Relaxed structures from a DFT study of Mn on Zn's site in ZnInGaO4 (R3m)

They can include metastable forms and reference structures, such as a clean host or a free molecule. Learned potentials proposed many of the starting structures, and made any amorphous part.

A periodic cell (Ga9In9MnO36Zn8, charge +5), relaxed in r2SCAN with forces of up to 0.35 eV/Å left:
63
Lattice="-4.966 -8.6013 0 4.966 -8.6013 0 -1.6553 -4.7785 8.5883" pbc="T T T"
Zn -0.02 -11.458 0.036
Zn -3.215 -5.707 0.081
Zn -1.633 -2.967 0.082
O -0.014 -15.598 0.224
O -3.563 -9.406 0.25
O 3.57 -9.385 0.222
O -1.672 -12.406 0.552
O 1.63 -12.412 0.567
O -0.028 -9.553 0.554
O -1.595 -6.685 0.571
O 1.614 -6.667 0.563
O 0.025 -3.88 0.57
O 0.004 -17.205 2.319
O -1.545 -14.391 2.309
O 1.569 -14.401 2.344
O 3.323 -11.36 2.34
O 1.758 -8.671 2.304
O -3.316 -11.356 2.377
O -1.754 -8.651 2.385
Ga -1.649 -12.427 2.513
Ga 1.646 -12.419 2.521
Ga 0.003 -9.561 2.515
Ga -1.661 -6.709 2.526
Ga 1.698 -6.715 2.501
Ga 0.012 -3.809 2.524
O 0.003 -11.469 2.583
O 0.014 -5.743 2.668
Ga -0.007 -15.327 2.763
Ga -3.339 -9.54 2.799
Ga 3.338 -9.534 2.762
O -3.193 -15.361 4.42
O -1.72 -12.479 4.445
O 0.016 -9.472 4.448
O 1.749 -12.479 4.47
O -5.006 -12.361 4.482
O -1.73 -6.684 4.485
O -1.604 -18.11 4.593
O -0.017 -15.362 4.595
O -3.382 -9.515 4.638
In 0.072 -5.776 5.293
In -0.01 -11.463 5.432
In 1.604 -14.362 5.564
In -1.677 -14.339 5.63
In -3.322 -11.486 5.626
In 3.309 -11.412 5.561
In -1.646 -8.581 5.628
In 1.647 -8.582 5.633
In -0.014 -17.195 5.819
O -3.395 -13.414 6.611
O 0.015 -13.347 6.621
O -1.628 -10.528 6.566
O 1.635 -10.545 6.616
O -0.013 -7.554 6.62
O -1.697 -16.223 6.686
O -5 -10.567 6.731
O -3.281 -7.588 6.733
O -1.63 -4.794 6.77
Zn -1.647 -10.519 8.511
Mn -1.646 -4.781 8.454
Zn -3.252 -13.331 8.562
Zn -0.105 -13.311 8.576
Zn 1.535 -10.456 8.568
Zn -0.013 -7.711 8.574

A periodic cell (Ga9In9MnO36Zn8, charge +5, atomic moments summing to 3.8 μB), relaxed in r2SCAN with forces of up to 0.26 eV/Å left:
63
Lattice="-4.966 -8.6013 0 4.966 -8.6013 0 -1.6553 -4.7785 8.5883" pbc="T T T"
Zn -0.012 -11.455 0.009
Zn 1.588 -8.553 0.006
Zn 3.229 -5.693 0.015
Mn 0.005 -17.204 0.101
Zn -3.231 -5.709 0.076
Zn -1.629 -2.934 0.067
O -0.009 -15.498 0.376
O -3.478 -9.456 0.415
O 3.486 -9.443 0.373
O -1.661 -12.399 0.527
O 1.634 -12.404 0.546
O -0.022 -9.562 0.526
O -1.605 -6.689 0.548
O 1.608 -6.664 0.531
O 0.028 -3.859 0.547
O -0.006 -17.205 2.279
O -1.598 -14.364 2.304
O 1.607 -14.367 2.308
O 3.311 -11.416 2.311
O 1.705 -8.644 2.312
O -3.313 -11.418 2.403
O -1.702 -8.625 2.403
Ga -1.651 -12.412 2.522
O 0.007 -11.473 2.499
Ga -0.009 -9.568 2.525
Ga 1.657 -6.697 2.515
Ga 0.013 -3.823 2.547
Ga 1.645 -12.421 2.558
Ga -1.652 -6.702 2.555
O -0.004 -5.736 2.553
Ga -0.004 -15.305 2.652
Ga -3.315 -9.557 2.656
Ga 3.315 -9.552 2.657
O -3.247 -15.328 4.425
O -1.683 -12.467 4.44
O 0.02 -9.516 4.445
O -1.621 -18.161 4.522
O 0.014 -15.326 4.516
O 1.733 -12.469 4.492
O -5.025 -12.39 4.496
O -3.37 -9.525 4.531
O -1.714 -6.654 4.498
In -0.004 -11.469 5.497
In 0.032 -5.753 5.475
In -1.666 -14.335 5.593
In 1.636 -14.343 5.647
In -3.315 -11.476 5.574
In -1.653 -8.593 5.575
In 1.649 -8.593 5.595
In -0.006 -17.2 5.695
In 3.308 -11.453 5.651
O -1.674 -16.235 6.645
O -3.351 -13.393 6.604
O -0.005 -13.362 6.638
O -1.649 -10.516 6.567
O 1.636 -10.52 6.647
O -0.008 -7.603 6.603
O -4.965 -10.528 6.721
O -3.3 -7.638 6.714
O -1.644 -4.785 6.88
Zn -1.659 -10.503 8.506
Zn -0.016 -7.686 8.549
Zn -3.279 -13.341 8.551

A periodic cell (Ga9In9MnO36Zn8, charge +4, atomic moments summing to 1 μB), relaxed in r2SCAN with forces of up to 0.31 eV/Å left:
63
Lattice="-4.966 -8.6013 0 4.966 -8.6013 0 -1.6553 -4.7785 8.5883" pbc="T T T"
Zn -0.029 -11.45 0.004
Mn -4.966 -8.601 0.001
Zn -3.265 -5.722 0.062
Zn -1.642 -2.915 0.061
O -0.013 -15.507 0.319
O -3.496 -9.446 0.322
O 3.49 -9.433 0.309
O -1.679 -12.413 0.547
O -0.023 -9.542 0.546
O 1.619 -6.67 0.543
O 1.633 -12.414 0.558
O -1.615 -6.684 0.561
O 0.019 -3.854 0.556
O -0.003 -17.205 2.338
O 3.319 -11.395 2.345
O -1.581 -14.376 2.357
O 1.595 -14.379 2.352
O -3.325 -11.391 2.423
O -1.728 -8.629 2.428
O 1.726 -8.648 2.36
Ga -1.653 -12.415 2.516
Ga 1.646 -12.42 2.539
O 0.006 -11.472 2.523
Ga -0.005 -9.564 2.516
Ga -1.658 -6.702 2.548
Ga 1.677 -6.706 2.51
Ga 0.009 -3.815 2.549
O 0.006 -5.738 2.568
Ga 0.001 -15.313 2.694
Ga -3.332 -9.544 2.722
Ga 3.327 -9.549 2.698
O -3.243 -15.332 4.427
O -1.694 -12.458 4.436
O 0.011 -9.51 4.439
O 1.733 -12.468 4.477
O -5.011 -12.396 4.498
O -1.702 -6.662 4.499
O -1.608 -18.152 4.555
O 0.016 -15.343 4.552
O -3.358 -9.53 4.581
In 0.043 -5.759 5.449
In -0.004 -11.467 5.466
In -1.662 -14.338 5.579
In 1.643 -14.347 5.624
In -3.311 -11.482 5.595
In 3.314 -11.454 5.626
In -1.643 -8.593 5.593
In 1.649 -8.596 5.585
In 0.004 -17.207 5.735
O -3.339 -13.402 6.596
O -0.005 -13.355 6.601
O -1.634 -10.524 6.589
O 1.63 -10.523 6.608
O 0.002 -7.607 6.6
O -1.68 -16.234 6.653
O -4.966 -10.544 6.707
O -3.283 -7.63 6.709
O -1.655 -4.776 6.805
Zn -3.289 -13.339 8.543
Zn -1.657 -10.508 8.534
Zn -0.018 -7.671 8.547
Zn -0.073 -13.326 8.551
Zn 1.571 -10.478 8.56

A periodic cell (Ga9In9MnO36Zn8, charge +4, atomic moments summing to 2.8 μB), relaxed in r2SCAN with forces of up to 0.31 eV/Å left:
63
Lattice="-4.966 -8.6013 0 4.966 -8.6013 0 -1.6553 -4.7785 8.5883" pbc="T T T"
Zn -3.24 -5.704 0.05
Zn 3.228 -5.691 0.005
Zn -1.641 -2.937 0.038
Mn 0 -17.203 0.103
O -0.013 -15.497 0.377
O -3.479 -9.457 0.417
O 3.482 -9.443 0.368
O -1.658 -12.399 0.539
O -0.024 -9.565 0.54
O 1.607 -6.665 0.536
O 1.634 -12.408 0.556
O -1.61 -6.682 0.554
O 0.015 -3.864 0.556
O -0.009 -17.203 2.274
O -1.598 -14.366 2.327
O 1.608 -14.369 2.344
O 3.314 -11.41 2.35
O 1.711 -8.64 2.33
O -3.318 -11.417 2.409
O -1.704 -8.62 2.411
Ga -1.649 -12.414 2.516
Ga 1.654 -12.421 2.548
O 0.011 -11.475 2.547
Ga -0.004 -9.567 2.517
Ga 1.661 -6.697 2.514
Ga 0.001 -3.822 2.548
Ga -3.315 -9.556 2.646
Ga -1.655 -6.693 2.552
O 0.002 -5.738 2.571
Ga -0.001 -15.298 2.653
Ga 3.313 -9.558 2.664
O -3.246 -15.33 4.433
O -1.693 -12.466 4.442
O 0.019 -9.505 4.444
O -1.618 -18.147 4.525
O 0.008 -15.332 4.515
O 1.736 -12.47 4.497
O -5.018 -12.4 4.502
O -3.367 -9.526 4.52
O -1.703 -6.655 4.501
In -0.006 -11.466 5.48
In 0.034 -5.753 5.472
In -1.661 -14.335 5.588
In 1.637 -14.345 5.629
In -3.318 -11.475 5.572
In 3.312 -11.45 5.632
In -1.652 -8.591 5.569
In 1.651 -8.597 5.594
In 0.001 -17.203 5.69
O -1.67 -16.237 6.637
O -3.346 -13.395 6.606
O -0.002 -13.36 6.627
O -1.649 -10.514 6.567
O 1.636 -10.525 6.634
O -0.005 -7.605 6.607
O -4.971 -10.535 6.692
O -3.293 -7.628 6.682
O -1.643 -4.784 6.884
Zn -1.661 -10.507 8.514
Zn -1.661 -16.241 8.582
Zn -3.276 -13.341 8.554
Zn -0.075 -13.333 8.586
Zn -0.017 -7.694 8.554

A periodic cell (Ga9In9MnO36Zn8, charge +5), relaxed in HSE06 with forces of up to 0.30 eV/Å left:
63
Lattice="-4.966 -8.6013 0 4.966 -8.6013 0 -1.6553 -4.7785 8.5883" pbc="T T T"
Zn -0.026 -11.454 0.037
Zn -3.166 -5.676 0.056
Zn -1.634 -3.024 0.057
O -0.007 -15.671 0.182
O -3.625 -9.374 0.201
O 3.635 -9.356 0.182
O -1.677 -12.403 0.58
O 1.634 -12.414 0.588
O -0.032 -9.55 0.58
O -1.604 -6.691 0.588
O 1.623 -6.672 0.562
O 0.025 -3.871 0.588
O -1.539 -14.396 2.321
O 1.766 -8.672 2.318
O 0.008 -17.207 2.372
O 1.558 -14.407 2.372
O -3.323 -11.347 2.413
O 3.324 -11.348 2.369
O -1.765 -8.65 2.42
Ga -1.648 -12.421 2.533
Ga 1.642 -12.416 2.532
Ga 0 -9.565 2.534
Ga -1.668 -6.713 2.535
Ga 1.708 -6.72 2.49
Ga 0.013 -3.801 2.534
O 0.005 -11.471 2.579
O 0.017 -5.745 2.643
Ga -0.013 -15.332 2.788
Ga 3.34 -9.525 2.787
Ga -3.339 -9.54 2.853
O -3.188 -15.363 4.411
O -1.712 -12.475 4.459
O 1.746 -12.476 4.481
O -5.012 -12.379 4.496
O 0.017 -9.481 4.46
O -1.718 -6.672 4.498
O -1.605 -18.09 4.608
O -0.035 -15.37 4.609
O -3.379 -9.518 4.678
In 0.1 -5.791 5.258
In 1.583 -14.375 5.518
In -0.016 -11.459 5.456
In 3.309 -11.386 5.518
In -1.678 -14.335 5.627
In -3.317 -11.488 5.628
In -1.641 -8.585 5.629
In 1.644 -8.582 5.628
In -0.011 -17.197 5.839
O -3.392 -13.419 6.592
O 0.023 -13.354 6.6
O -1.63 -10.527 6.583
O 1.646 -10.546 6.6
O -0.006 -7.554 6.594
O -1.7 -16.22 6.683
O -5.008 -10.577 6.715
O -3.276 -7.576 6.716
O -1.635 -4.791 6.752
Mn -1.646 -4.783 8.369
Zn -3.203 -13.303 8.534
Zn -0.166 -13.283 8.541
Zn -1.65 -10.518 8.533
Zn 1.485 -10.417 8.538
Zn -0.014 -7.775 8.539

A periodic cell (Ga9In9MnO36Zn8, charge +5), relaxed in HSE06 with forces of up to 0.13 eV/Å left:
63
Lattice="-4.966 -8.6013 0 4.966 -8.6013 0 -1.6553 -4.7785 8.5883" pbc="T T T"
Mn -4.96 -8.613 0.027
Zn 3.25 -5.66 0.021
Zn -1.58 -2.913 0.008
Zn -3.22 -5.753 0.11
O -3.511 -9.439 0.35
O 3.513 -9.422 0.322
O -0.003 -15.542 0.35
O 1.645 -12.411 0.507
O 1.618 -6.672 0.537
O -1.671 -12.385 0.556
O -0.017 -9.542 0.569
O -1.596 -6.715 0.571
O 0.03 -3.847 0.572
O -0.009 -17.228 2.332
O -1.613 -14.396 2.266
O 1.592 -14.353 2.273
O 3.275 -11.408 2.329
O 1.73 -8.64 2.381
Ga -1.656 -12.391 2.509
O 0.03 -11.482 2.513
O -3.326 -11.397 2.454
Ga 0.004 -9.568 2.529
O -1.722 -8.638 2.477
Ga -1.639 -6.719 2.547
O 0.021 -5.745 2.523
Ga 0.008 -3.813 2.538
Ga 1.651 -12.418 2.601
Ga 1.662 -6.729 2.565
Ga -0.006 -15.33 2.652
Ga -3.329 -9.555 2.723
Ga 3.314 -9.561 2.72
O -3.255 -15.316 4.448
O -1.677 -12.471 4.42
O 0.005 -15.316 4.499
O 1.735 -12.465 4.515
O -5.034 -12.382 4.507
O 0.024 -9.535 4.459
O -1.702 -6.631 4.479
O -1.617 -18.178 4.581
O -3.381 -9.542 4.59
In -0.009 -11.472 5.495
In 0.035 -5.749 5.472
In -1.665 -14.333 5.571
In 1.632 -14.348 5.617
In -3.305 -11.486 5.564
In -1.648 -8.588 5.553
In 1.645 -8.592 5.59
In -0.008 -17.179 5.717
In 3.303 -11.451 5.667
O -1.682 -16.223 6.625
O -3.343 -13.381 6.575
O -0.01 -13.364 6.59
O -1.643 -10.524 6.577
O -0.014 -7.607 6.574
O 1.62 -10.521 6.669
O -3.288 -7.622 6.655
O -4.962 -10.507 6.766
O -1.647 -4.773 6.839
Zn -3.264 -13.353 8.517
Zn -0.078 -13.361 8.532
Zn -1.696 -10.468 8.52
Zn -0.022 -7.696 8.516
Zn -1.697 -16.204 8.564

A periodic cell (Ga9In9MnO36Zn8, charge +5), relaxed in DD-RSH-CAM with forces of up to 0.22 eV/Å left:
63
Lattice="-4.966 -8.6013 0 4.966 -8.6013 0 -1.6553 -4.7785 8.5883" pbc="T T T"
Zn -0.024 -11.456 0.045
Zn -3.153 -5.671 0.039
Zn -1.632 -3.036 0.043
O -0.004 -15.714 0.164
O -3.663 -9.352 0.165
O 3.675 -9.34 0.164
O -1.684 -12.41 0.589
O 1.647 -12.422 0.597
O -0.029 -9.541 0.589
O -1.612 -6.692 0.598
O 1.628 -6.674 0.569
O 0.023 -3.862 0.597
O -1.541 -14.399 2.349
O 1.768 -8.668 2.343
O 0.01 -17.208 2.434
O 1.558 -14.409 2.397
O -3.326 -11.349 2.438
O 3.326 -11.347 2.393
O -1.766 -8.647 2.442
Ga -1.646 -12.421 2.537
Ga 1.642 -12.417 2.536
Ga 0 -9.566 2.537
Ga -1.672 -6.712 2.54
Ga 1.708 -6.72 2.493
Ga 0.011 -3.798 2.538
O 0.006 -11.472 2.552
O 0.016 -5.744 2.626
Ga -0.013 -15.333 2.802
Ga 3.34 -9.525 2.8
Ga -3.337 -9.541 2.868
O -3.196 -15.358 4.413
O -1.701 -12.465 4.461
O 1.739 -12.472 4.482
O -5.014 -12.392 4.498
O 0.014 -9.496 4.46
O -1.707 -6.664 4.501
O -1.613 -18.088 4.614
O -0.04 -15.364 4.616
O -3.369 -9.523 4.685
In 0.107 -5.796 5.262
In 1.574 -14.38 5.502
In -0.015 -11.459 5.47
In 3.309 -11.375 5.5
In -1.676 -14.342 5.617
In -3.316 -11.485 5.619
In -1.642 -8.588 5.62
In 1.65 -8.581 5.616
In -0.014 -17.195 5.822
O -3.379 -13.414 6.58
O 0.02 -13.356 6.592
O -1.632 -10.525 6.588
O 1.645 -10.542 6.59
O -0.004 -7.568 6.582
O -1.698 -16.223 6.682
O -5.007 -10.573 6.699
O -3.278 -7.579 6.701
O -1.653 -4.779 6.731
Mn -1.648 -4.782 8.326
Zn -3.186 -13.289 8.524
Zn -0.176 -13.273 8.534
Zn 1.471 -10.413 8.528
Zn -0.017 -7.797 8.527
Zn -1.651 -10.516 8.554

A periodic cell (Ga9In9MnO36Zn8, charge +5), relaxed in DD-RSH-CAM with forces of up to 0.34 eV/Å left:
63
Lattice="-4.966 -8.6013 0 4.966 -8.6013 0 -1.6553 -4.7785 8.5883" pbc="T T T"
Zn -0.027 -11.454 0.05
Zn -3.132 -5.661 0.051
Zn -1.63 -3.059 0.053
O 0.001 -15.505 0.174
O 3.496 -9.453 0.173
O -3.462 -9.469 0.311
O -1.695 -12.403 0.585
O 1.644 -12.419 0.602
O -0.039 -9.535 0.584
O -1.599 -6.692 0.604
O 1.613 -6.667 0.568
O 0.029 -3.872 0.604
O -0.046 -17.177 2.148
O -1.549 -14.398 2.347
O 1.763 -8.662 2.347
O 1.565 -14.407 2.39
O 3.328 -11.355 2.39
Ga -1.651 -12.415 2.527
Ga 1.642 -12.416 2.542
O 0.006 -11.472 2.526
O -3.332 -11.375 2.469
Ga -0.005 -9.565 2.527
O -1.747 -8.63 2.469
Ga 1.693 -6.712 2.499
Ga -1.657 -6.704 2.552
O 0.016 -5.743 2.634
Ga 0.011 -3.815 2.553
Ga -0.013 -15.282 2.815
Ga -3.317 -9.553 2.774
Ga 3.296 -9.551 2.815
O -3.207 -15.351 4.419
O -1.687 -12.469 4.441
O 0.023 -9.507 4.441
O 1.737 -12.471 4.482
O -5.028 -12.396 4.511
O -1.711 -6.65 4.511
O -1.58 -18.105 4.608
O -0.008 -15.384 4.608
O -3.419 -9.493 4.599
In 0.084 -5.782 5.336
In -0.016 -11.457 5.456
In 1.619 -14.354 5.562
In -1.676 -14.34 5.599
In -3.322 -11.481 5.568
In 3.309 -11.427 5.562
In -1.649 -8.584 5.568
In 1.648 -8.581 5.6
In -0.008 -17.197 5.838
O -1.659 -10.51 6.549
O -3.355 -13.394 6.561
O 0.008 -13.356 6.578
O 1.641 -10.532 6.58
O -0.008 -7.598 6.562
O -1.697 -16.222 6.674
O -4.995 -10.57 6.705
O -3.275 -7.589 6.706
O -1.643 -4.786 6.864
Zn -3.193 -13.287 8.497
Zn -0.2 -13.26 8.514
Zn -1.659 -10.511 8.528
Zn 1.45 -10.401 8.515
Zn -0.023 -7.795 8.498
Mn -6.518 -13.441 8.559

A periodic cell (Ga9In9MnO36Zn8, charge +5, net moment 2 μB), relaxed in DD-RSH-CAM with forces of up to 0.11 eV/Å left:
63
Lattice="-4.966 -8.6013 0 4.966 -8.6013 0 -1.6553 -4.7785 8.5883" pbc="T T T"
Mn -4.956 -8.607 0.108
O 1.637 -12.417 0.157
O 1.626 -6.671 0.178
O 0.009 -15.511 0.415
O 3.507 -9.459 0.413
O -3.495 -9.45 0.388
O -1.683 -12.404 0.593
O -0.032 -9.546 0.592
O -1.649 -6.684 0.61
O -0.001 -3.836 0.612
O 0.006 -17.204 2.292
O -1.671 -14.425 2.325
O 1.727 -8.543 2.324
O 1.585 -14.248 2.358
O 0.089 -11.52 2.438
O 3.202 -11.45 2.358
O 0.107 -5.798 2.449
Ga -1.646 -12.423 2.528
O -3.322 -11.408 2.47
Ga -0.001 -9.568 2.526
O -1.714 -8.62 2.47
Ga -1.634 -6.687 2.543
Ga 0.011 -3.844 2.544
Ga -0.007 -15.28 2.653
Ga -3.315 -9.554 2.695
Ga 3.3 -9.555 2.654
Ga 1.659 -12.42 2.845
Ga 1.692 -6.71 2.787
O -1.643 -12.464 4.432
O 0.04 -9.549 4.428
O -1.639 -18.149 4.501
O -0.003 -15.312 4.503
O -3.366 -9.526 4.539
O -1.672 -6.606 4.476
O -0.08 -3.851 4.476
O -3.279 -15.309 4.596
O 1.722 -12.462 4.67
In -3.315 -11.481 5.511
In -1.645 -8.59 5.508
In -0.008 -17.199 5.649
In 1.629 -14.377 5.635
In -1.652 -14.325 5.618
In -0.025 -11.452 5.577
In 3.335 -11.426 5.637
In 1.646 -8.609 5.616
In 0.011 -5.742 5.589
O -1.673 -10.502 6.548
O -1.659 -16.246 6.622
O -3.332 -13.352 6.597
O -0.008 -13.382 6.62
O -4.958 -10.54 6.613
O 1.656 -10.502 6.616
O -3.282 -7.639 6.615
O -0.035 -7.641 6.599
O -1.654 -4.778 6.923
Zn -3.245 -13.302 8.549
Zn -1.775 -10.445 8.509
Zn -3.282 -19.024 8.56
Zn -1.776 -16.179 8.571
Zn -0.063 -13.445 8.566
Zn -4.898 -10.603 8.554
Zn -3.197 -7.661 8.559
Zn -0.034 -7.742 8.551

A periodic cell (Ga9In9MnO36Zn8, charge +5), relaxed in HSE06 with forces of up to 0.17 eV/Å left:
63
Lattice="-4.966 -8.6013 0 4.966 -8.6013 0 -1.6553 -4.7785 8.5883" pbc="T T T"
Mn -4.953 -8.608 0.101
O 1.639 -12.416 0.179
O 1.627 -6.673 0.187
O 0.011 -15.516 0.399
O 3.513 -9.454 0.397
O -3.506 -9.444 0.376
O -1.681 -12.404 0.584
O -0.031 -9.546 0.587
O -1.645 -6.684 0.597
O -0.001 -3.835 0.596
O 0.001 -17.203 2.292
O -1.67 -14.423 2.328
O 1.725 -8.545 2.326
O 1.589 -14.254 2.353
O 0.084 -11.517 2.443
O 3.204 -11.452 2.35
O 0.11 -5.798 2.445
Ga -1.648 -12.422 2.526
O -3.323 -11.412 2.467
Ga 0.001 -9.565 2.528
O -1.711 -8.619 2.47
Ga -1.634 -6.686 2.538
Ga 0.007 -3.843 2.537
Ga -0.003 -15.28 2.644
Ga 3.299 -9.56 2.645
Ga -3.317 -9.555 2.678
Ga 1.654 -12.424 2.825
Ga 1.694 -6.713 2.781
O -1.637 -12.465 4.435
O 0.043 -9.551 4.437
O -1.638 -18.146 4.5
O -0.003 -15.311 4.5
O -3.368 -9.525 4.532
O -1.674 -6.604 4.476
O -0.084 -3.849 4.474
O -3.28 -15.309 4.601
O 1.719 -12.463 4.657
In -3.315 -11.485 5.507
In -1.647 -8.589 5.509
In 1.628 -14.37 5.637
In -1.645 -14.322 5.631
In -0.02 -11.458 5.59
In 3.326 -11.428 5.635
In 1.651 -8.618 5.629
In 0.002 -5.733 5.596
In -0.008 -17.197 5.658
O -1.658 -16.244 6.638
O -3.334 -13.353 6.608
O -0.004 -13.383 6.637
O -4.957 -10.544 6.62
O -1.677 -10.5 6.552
O 1.657 -10.507 6.635
O -3.28 -7.636 6.62
O -0.034 -7.637 6.606
O -1.658 -4.775 6.922
Zn -1.764 -10.45 8.504
Zn -3.289 -19.032 8.57
Zn -1.765 -16.184 8.578
Zn -0.061 -13.439 8.574
Zn -3.251 -13.31 8.551
Zn -4.898 -10.592 8.556
Zn -3.208 -7.663 8.555
Zn -0.031 -7.733 8.55
